orthorhombic CrTi$_3$CN (Amm2, orthorhombic), spiral magnetic structure, 120° turn angle
functional: DFT-PBEsol
lattice constant a: 2.985 Å
lattice constant b: 6.993 Å
lattice constant c: 6.670 Å
density: 5.285 g/cm³
mean distance to the nearest neighbour: 1.995 Å

cubic VCsI$_6$ (F$\bar{4}$3m, cubic)
functional: optPBE-vdW
magnetic moment: 0.0 μB per atom

tetragonal Al$_5$FeHf (P4/mmm, tetragonal)
functional: DFT-r2SCAN
lattice constant a: 4.081 Å
lattice constant c: 6.650 Å
density: 5.536 g/cm³
mean distance to the nearest neighbour: 2.544 Å
shortest distance from Al to its first shell of neighbours: 2.408 Å
longest distance from Al to its first shell of neighbours: 2.891 Å

trigonal V$_3$TaTi$_2$C$_4$ (P$\bar{3}$m1, trigonal), external pressure of 12 GPa
functional: r2SCAN+rVV10
magnetic moment: 0.2 μB per atom

tetragonal Sn$_2$OF$_2$ (P4$_2$/nmc, tetragonal)
functional: DFT-PBEsol
volume: 17 Å³ per atom
experimental value: Sn2OF2 (C2/m): volume 18.87 Å³/atom (diffraction)

orthorhombic Zn$_3$BeMgSe$_5$ (Imm2, orthorhombic)
functional: TASK
hole mass (harmonic mean over directions): 0.454 m_e

cubic HfAg$_2$TeO$_6$ (Fm$\bar{3}$m, cubic)
functional: DFT-r2SCAN
electron effective mass: 0.32 electron masses

monoclinic C$_7$H$_6$P$_2$ (P2$_1$, monoclinic)
functional: r2SCAN+D3(BJ)
electron effective mass: 2.49 electron masses

tetragonal Bi$_2$AuAgSr$_2$ (P$\bar{4}$m2, tetragonal), +1% [100] uniaxial strain
functional: v2-sregTM
density of states within about 0.2 eV of the Fermi level: 0.084 states/eV per atom

Sc3ZrNi2 (P4/mmm)
functional: DFT-PBEsol
elastic constant C33: 106.6 GPa
elastic constant C44: 49.97 GPa
Poisson's ratio (Hill average): 0.335
longitudinal speed of sound in a polycrystal: 5.172 km/s
transverse speed of sound in a polycrystal: 2.577 km/s
elastic Debye temperature: 330.6 K

tetragonal InCo$_2$MnN (P4/mmm, tetragonal), -0.8% [001] uniaxial strain
functional: PBEsol+DMFT
largest lasting moment of a d shell in the paramagnet: 2.605 μB
largest instantaneous moment of a d shell: 2.994 μB

orthorhombic SnIn$_5$Ru$_6$ (Cmmm, orthorhombic), -1% (001) biaxial strain
functional: DFT-r2SCAN
longest distance from Sn to its first shell of neighbours: 2.740 Å
strain normal to the (001) plane: 1.079 %